DFT results

Compound  Symmetry  System  experiment  Method  Volume [Å³ per atom]
InGaAl2N4  P-42m  -  -  PBEsol  11.9
Al2 As3 In4 Sb3  #5  -  -  MACE-MPA-0 (machine-learned potential)  30.4
silicon(IV) selenide  #5  ε_biax = -1% in the (001) plane  unstrained SiSe2 (Ibam): volume 28.28 Å³/atom (diffraction)  PBEsol  30.2
KLi2AuO2 (potassium lithium gold oxide)  #1  -  -  MACE-MPA-0 (machine-learned potential)  16.0
YAH (yttrium monoaluminate)  -  -  volume 12.34 Å³/atom (diffraction)  MACE-MPA-0 (machine-learned potential)  12.1
intermetallic NiCu  #65  -  -  PET-OMat-S (machine-learned potential)  11.2
NbSi3C2Ge2  P3m1  -  -  GFN1-xTB (tight binding)  15.3
indium mononitride  -  -  volume 15.39 Å³/atom (diffraction)  LDA  15.1
C1 N3 Ti4  #47  -  -  GFN1-xTB (tight binding)  9.4
LaAgCu  P-6m2  -  -  PBE  23.2
Y2AuCuSb4  P-4m2  +2% biaxial strain in the (001) plane  -  PET-MAD-S 1.6 (machine-learned potential)  23.8
Rb2SnO2 (rubidium tin oxide)  #19  ε_biax = -0.5% in the (001) plane  unstrained Rb2SnO2 (P212121): volume 24.10 Å³/atom (diffraction)  PBE  25.7
Cu4O3 (copper oxide)  #141  ε_biax = +2.4% in the (001) plane  unstrained Cu4O3 (I41/amd): volume 12.09 Å³/atom (diffraction)  MACE-MPA-0 (machine-learned potential)  12.6
C5 Si4 Ti1  #160  ε_biax = +1% in the (0001) plane  -  PET-MAD-S 1.6+D3(BJ) (machine-learned potential)  10.9
In2GaAlN4  P3m1  P3m1 order with 30% unlike pairs  -  PET-OMAD-S (machine-learned potential)  13.2
In2GaAlSbAs3  Pmm2  -1% uniaxial strain along [010]  -  PW91  27.9